Calculated properties

DFT-r2SCAN run on sperrylite (platinum diarsenide) finished: theoretical band-gap energy = 0.35 eV; vs measured: band gap 0.5 eV (ceramic, thermal gap, approximate, resistivity vs temperature)
DFT-PBEsol run on CdZnS2 [P3m1] finished: theoretical band-gap energy = 1.32 eV
DFT-PBE run on CaTaPd4P4 [C2/m] finished: theoretical band-gap energy = 0.00 eV
HSE06@PBE run on aluminate sodalite Al6Cd4O12S, -3% uniaxial strain along [111], other dimensions held finished: theoretical band-gap energy = 4.35 eV
DFT-PBE run on sodium telluride [Pnma] finished: theoretical band-gap energy = 1.63 eV
DFT-r2SCAN run on CaCu3Zn2 [Cmmm] finished: theoretical band-gap energy = 0.00 eV
PBEsol0 run on ordered HgS0.5Se0.5 [P-4m2], +0.5% biaxial strain in the (001) plane finished: theoretical band-gap energy = 0.60 eV
DFT-HSE06 run on ordered Sc0.5Al0.5N [P3m1] finished: theoretical band-gap energy = 4.38 eV
DFT-r2SCAN run on CNTiW [R3m], at 6 GPa finished: theoretical band-gap energy = 0.00 eV
LAK run on Bi2Rh [P21/c], +3% biaxial strain in the (001) plane finished: theoretical band-gap energy = 0.00 eV; vs measured: unstrained Bi2Rh (phase not stated): band gap 0 eV (a metal, no gap)
GW (G0W0@PBEsol) run on ordered Hf0.25Zr0.75O2 [P-42m], -3% biaxial strain in the (110) plane, other dimensions held finished: theoretical band-gap energy = 5.70 eV
mBJ run on PZT 50/50 [P4mm], +0.8% biaxial strain in the (001) plane finished: theoretical band-gap energy = 2.42 eV
PBE0@PBE run on GaAl3N4 [Pm] finished: theoretical band-gap energy = 5.37 eV; vs measured: Al0.75Ga0.25N (alloy, wurtzite, P63mc): band gap 5.25 eV (film, 300 K, deep-UV photoluminescence)
DFT-r2SCAN run on BiSc2InN4 [P4/mmm], on the lattice of YSc2InN4 finished: theoretical band-gap energy = 0.00 eV
PBE0 run on Cu3NaO2 [R-3m] finished: theoretical band-gap energy = 3.36 eV
DFT-r2SCAN run on hafnium germanate [P-4m2], at 3 GPa finished: theoretical band-gap energy = 1.82 eV
DFT-PBE run on CaLaO6Ti2 [Fm-3m], at 1.5 GPa finished: theoretical band-gap energy = 0.00 eV
WC run on MgO6Ti2Zn [R3], +1% biaxial strain in the (0001) plane finished: theoretical band-gap energy = 3.23 eV
DFT-PBE run on MgHgSe2 [R3m], +1.6% biaxial strain in the (0001) plane (remark: doubtful: the gap is so narrow that the bands may be crossed or inverted) finished: theoretical band-gap energy = 0.14 eV
DFT-PBEsol run on zirconium silicate [Cmmm], at 3 GPa finished: theoretical band-gap energy = 1.40 eV; vs measured: ZrSiO4 (phase not stated) at ambient pressure: band gap 6.5 eV
DFT-r2SCAN run on Ge5SnN8 [Pm], -0.5% biaxial strain in the (100) plane finished: theoretical band-gap energy = 2.09 eV
GW (G0W0@PBE) run on cubic LaAlO3 [Pm-3m], +1% uniaxial strain along [110] finished: theoretical band-gap energy = 4.58 eV; vs measured: unstrained LaAlO3 (perovskite): band gap 5.6 eV (d-state bandgap)
DFT-PBE run on NbPdS6Ta, atomically thin sheet, +1% biaxial strain in its plane finished: theoretical band-gap energy = 0.00 eV
DFT-HSE06 run on ordered AlP0.5Sb0.5 [R3m] finished: theoretical band-gap energy = 1.11 eV
vdW-DF-cx run on GaLu2Mg [Fm-3m], on the lattice of MgLu2Al finished: theoretical band-gap energy = 0.00 eV
DFT-PBE run on Y6ScInN8 [C2/m] finished: theoretical band-gap energy = 0.51 eV
HSE06@PBE run on Al5As6Ga [Pmm2] finished: theoretical band-gap energy = 2.13 eV
DFT-PBEsol run on LaYAl2O6 [I-42m] finished: theoretical band-gap energy = 3.61 eV
HSE06@PBE run on LiSAF [P312], on the lattice of LiCaAlF6 finished: theoretical band-gap energy = 10.21 eV; vs measured: unstrained LiSrAlF6 (P-31c): optical gap 10.4 eV (optical absorption edge)
DFT-HSE06 run on vanadium monoxide [Cmcm] finished: theoretical band-gap energy = 0.00 eV
SCAN run on C3Ge3Si4Sn2 [Cm], +2.4% biaxial strain in the (010) plane, other dimensions held finished: theoretical band-gap energy = 0.00 eV
GW (G0W0@PBE) run on cubic SrTiO3 [Pm-3m], +1.6% uniaxial strain along [111] finished: theoretical band-gap energy = 3.23 eV; vs measured: unstrained SrTiO3 (Pm-3m): band gap 3.2 eV (298 K)